Task: estimate the PBE result for monoclinic Na3Cr3GeO8 (#10).
Answer: calculated largest spacing between adjacent energy levels near the Fermi level 1.904 eV and calculated gap between the highest occupied and lowest unoccupied levels 1.904 eV

Task: estimate the PBEsol result for Sc substituting for Ti in cubic SrTiO3 (Pm-3m) (1 in 8).
Answer: calculated largest spacing between adjacent energy levels near the Fermi level 1.875 eV and calculated gap between the highest occupied and lowest unoccupied levels 0.000 eV
Experiment gives undoped SrTiO3 (Pm-3m) a band gap of 3.2 eV (298 K).

Q: What does PBEsol give for the point defect Ti_{In} (site 2 of 6) in triclinic indium aluminum arsenide (In6AlAs7) (#1) (substitution level 1/12) (remark: doubtful: the moment doesn't fit the electron count, so bands are partly filled on this k-mesh)?
A: The calculated largest spacing between adjacent energy levels near the Fermi level is 0.313 eV and the calculated gap between the highest occupied and lowest unoccupied levels is 0.000 eV.

Q: What does PBE0 give for monoclinic lanthanum yttrium oxide (La5YO9) (#8)?
A: The calculated largest spacing between adjacent energy levels near the Fermi level is 6.128 eV and the calculated gap between the highest occupied and lowest unoccupied levels is 6.128 eV.

Q: What does PBE give for Ga substituting for B in wurtzite BP (P63mc) (1 in 18)?
A: The calculated largest spacing between adjacent energy levels near the Fermi level is 1.050 eV and the calculated gap between the highest occupied and lowest unoccupied levels is 1.050 eV.
When undoped BP (F-43m) is measured, the band gap is 2.0 eV (300 K).

Task: estimate the HSE06 result for the point defect Pb_{In} (site 2 of 2) in monoclinic indium gallium aluminum arsenide (In2GaAl2As5) (#8) (substitution level 1/6).
Answer: calculated largest spacing between adjacent energy levels near the Fermi level 0.455 eV and calculated gap between the highest occupied and lowest unoccupied levels 0.000 eV

Task: estimate the PBEsol result for the point defect Si_{Al} in monoclinic Sc4InAl2GaN8 (#10) (substitution level 1/4).
Answer: calculated largest spacing between adjacent energy levels near the Fermi level 0.446 eV and calculated gap between the highest occupied and lowest unoccupied levels 0.000 eV

Task: estimate the HSE06@PBE result for the neutral point defect Se_{Ge} (next to 1 Se and 2 Te) in monoclinic SnGeSeTe (#6) (32 atoms/cell).
Answer: calculated largest spacing between adjacent energy levels near the Fermi level 0.508 eV and calculated gap between the highest occupied and lowest unoccupied levels 0.508 eV

Task: estimate the HSE06@PBE result for GeSi3O8 (P2/m).
Answer: calculated largest spacing between adjacent energy levels near the Fermi level 5.517 eV and calculated gap between the highest occupied and lowest unoccupied levels 5.517 eV

Q: What does PBE give for Al substituting for Zn in MnZnS2 (Cm) (1 in 8)?
A: The calculated largest spacing between adjacent energy levels near the Fermi level is 1.118 eV and the calculated gap between the highest occupied and lowest unoccupied levels is 0.000 eV.

Task: estimate the HSE06@PBE result for zinc-blende ZnS (#216).
Answer: calculated largest spacing between adjacent energy levels near the Fermi level 3.397 eV and calculated gap between the highest occupied and lowest unoccupied levels 3.397 eV
Measurements on it find a band gap of 3.6 eV (β, 0 K).

Task: estimate the PBE+D2 result for Se substituting for N (next to 6 Sc) in Sc5AlN6 (C2/m) (1 in 12).
Answer: calculated largest spacing between adjacent energy levels near the Fermi level 0.250 eV and calculated gap between the highest occupied and lowest unoccupied levels 0.000 eV

Q: What does PBEsol give for antifluorite Li2S (Fm-3m)?
A: The calculated largest spacing between adjacent energy levels near the Fermi level is 3.206 eV and the calculated gap between the highest occupied and lowest unoccupied levels is 3.206 eV.

Task: estimate the LDA result for the neutral point defect V_{Al} in tetragonal TlAlF4 (thallium tetrafluoroaluminate) (#140) (24 atoms/cell).
Answer: calculated largest spacing between adjacent energy levels near the Fermi level 4.179 eV and calculated gap between the highest occupied and lowest unoccupied levels 0.000 eV

Task: estimate the HSE06 result for Si substituting for N (site 2 of 3) in GaAl5N6 (P31m) (1 in 18).
Answer: calculated largest spacing between adjacent energy levels near the Fermi level 2.053 eV, calculated gap between the highest occupied and lowest unoccupied levels 0.000 eV, total magnetic moment per cell 1 μ_B and largest local magnetic moment (spin contribution) 0.234 μ_B

Task: estimate the HSE06 result for orthorhombic ordered AlP0.75Sb0.25 (#38).
Answer: calculated largest spacing between adjacent energy levels near the Fermi level 1.024 eV and calculated gap between the highest occupied and lowest unoccupied levels 1.024 eV

Q: What does LDA give for the neutral point defect V_{Zn} (site 1 of 2) in monoclinic magnesium cadmium zinc oxide (Mg2CdZn2O5) (#8) (30 atoms/cell)?
A: The calculated largest spacing between adjacent energy levels near the Fermi level is 1.192 eV and the calculated gap between the highest occupied and lowest unoccupied levels is 0.000 eV.

Task: estimate the HSE06+D3(BJ) result for the neutral point defect Cl_{Br} in rhombohedral ordered LiCl0.5Br0.5 (#166) (28 atoms/cell).
Answer: calculated largest spacing between adjacent energy levels near the Fermi level 6.379 eV and calculated gap between the highest occupied and lowest unoccupied levels 6.379 eV

Q: What does PBEsol give for the point defect As_{Te} in tetragonal Zn3SeTe2 (#119) (substitution level 1/10)?
A: The calculated largest spacing between adjacent energy levels near the Fermi level is 0.986 eV and the calculated gap between the highest occupied and lowest unoccupied levels is 0.000 eV.

Task: estimate the LDA result for the point defect Ca_{Sr} in orthorhombic strontium hafnium oxide (Sr2HfO4) (#55) (substitution level 1/8).
Answer: calculated largest spacing between adjacent energy levels near the Fermi level 3.318 eV and calculated gap between the highest occupied and lowest unoccupied levels 3.318 eV

Task: estimate the PBEsol result for the point defect As_{C} (site 2 of 6) in trigonal ZrSiC2 (#156) (substitution level 1/24) (remark: doubtful: the moment doesn't fit the electron count, so bands are partly filled on this k-mesh).
Answer: calculated largest spacing between adjacent energy levels near the Fermi level 0.692 eV and calculated gap between the highest occupied and lowest unoccupied levels 0.000 eV

Task: estimate the optB88-vdW result for monoclinic indium gallium aluminum nitride (InGaAl2N4) (#8).
Answer: calculated largest spacing between adjacent energy levels near the Fermi level 1.790 eV and calculated gap between the highest occupied and lowest unoccupied levels 1.790 eV

Task: estimate the GFN1-xTB (tight binding) result for monoclinic WSSe (#8).
Answer: calculated largest spacing between adjacent energy levels near the Fermi level 1.525 eV and calculated gap between the highest occupied and lowest unoccupied levels 1.525 eV
In experiments on WSSe (P3m1), the optical gap is 1.89 eV (film, 1 layer, 4 K, reflectance contrast and photoluminescence).

Q: What does HSEsol give for the neutral point defect Al_{Sc} (site 2 of 2) in rhombohedral ordered Sc0.6Al0.4N (#166) (40 atoms/cell)?
A: The calculated largest spacing between adjacent energy levels near the Fermi level is 1.730 eV and the calculated gap between the highest occupied and lowest unoccupied levels is 1.730 eV.